formula & space group & case & functional & result & experiment \\
\hline
Rh3PdIn4 & I4/mmm & - & DFT (r2SCAN) & density 10.88 g/cm^3; E_compound − E_competing phases 14 meV atom⁻¹; atomisation energy per atom 4.27 eV per atom; Fermi-level density of states 0.34 per eV per atom & - \\
GaHfSe3 & P-3m1 & - & r2SCAN+rVV10 & density 6.47 g/cm^3; E_compound − E_competing phases 2 meV atom⁻¹; atomisation energy per atom 4.76 eV per atom & - \\
Cd2Sn2SbAs3 & C2 & (110) surface & r2SCAN+rVV10 & surface formation energy 0.71 J/m^2 & - \\
GdAg14Cd6GaSn6Te14Se14 & P1 & - & hybrid DFT (HSE06) & calculated band gap 0.59 eV & - \\
Hf6N(301) surface & Pmma & - & DFT (r2SCAN) & surface formation energy 2.24 J/m^2 & - \\
Ni7Ti9O24 & R3 & - & DFT (r2SCAN) & E_form -2.56 eV per atom & - \\
LaTi3VN5 & Pmmn & - & DFT (r2SCAN) & B_0 221 GPa & - \\
TbTaC2 & R-3m & - & DFT (r2SCAN) & E_form -0.62 eV per atom & - \\
Ni7GaO12 & R3 & - & DFT (r2SCAN) & calculated band gap 0.00 eV & - \\
TiPt6In2 & P-3m1 & - & DFT (r2SCAN) & average volume per atom 17.1 Å3/atom & - \\
NiCu8P3 & P63 & (0001) surface, no spin & DFT (r2SCAN) & surface formation energy 0.62 J/m^2 & - \\
copper antimony disulfide (CuSbS2) & P3m1 & - & DFT (r2SCAN) & E_form -0.23 eV per atom & CuSbS2 (Pnma): formation enthalpy -126.9 kJ/mol (powder, 298 K, EMF with a Cu+ solid electrolyte) \\
Hf2Pt2SnGe & R3m & - & a learned potential, quasi-harmonic to first order, on a structure that the potential relaxed and DFT didn't & thermal expansion coefficient along the c axis at 300 K from a machine-learned potential 6.6 ×10⁻⁶ K⁻¹ & - \\
Nb4Os4SnSb3 & P-43m & - & DFT (r2SCAN) & average volume per atom 19.9 Å3/atom & - \\
Mg6CdBi & P-6m2 & - & DFT-PBEsol & average volume per atom 23.6 Å3/atom & - \\
ordered In0.5Al0.5As & Pca2_1 & - & DFT (r2SCAN) & magnetic moment per atom 0.00 μB per atom & - \\
Zr2NbSi2 & P4/mbm & - & DFT (r2SCAN) & density 6.20 g/cm^3; E_compound − E_competing phases -12 meV atom⁻¹; atomisation energy per atom 6.34 eV per atom; Fermi-level density of states 0.36 per eV per atom & - \\
Sn2GeO6 & P21/c & (20-3) surface & r2SCAN+rVV10 & surface formation energy 1.71 J/m^2 & - \\
SrB5C2N2H3 & P1 & - & hybrid DFT (HSE06) & magnetic moment per atom 0.00 μB per atom & - \\
Ba3LaBC25F5 & P1 & - & DFT (r2SCAN) & density 3.89 g/cm^3; E_compound − E_competing phases 32 meV atom⁻¹; atomisation energy per atom 6.96 eV per atom; Fermi-level density of states 0.20 per eV per atom & - \\
ErPt3 & Pm-3m & - & DFT (r2SCAN) & E_form -1.16 eV per atom & formation enthalpy -370 kJ/mol (give or take 0.019, by direct synthesis calorimetry) \\
KCr2O4(001) surface & P2_1/m & - & r2SCAN+U & electron work function 1.36 eV & - \\
ZrPtGe & P-62m & - & DFT (r2SCAN) & average volume per atom 17.2 Å3/atom & ZrPtGe (Pnma): volume 16.91 Å³/atom (295 K, diffraction) \\
Zr13Nb3N16 & Pm-3m & neutral N vacancy & DFT (r2SCAN) & change in total supercell magnetisation on introducing a vacancy 0.00 μ_B & - \\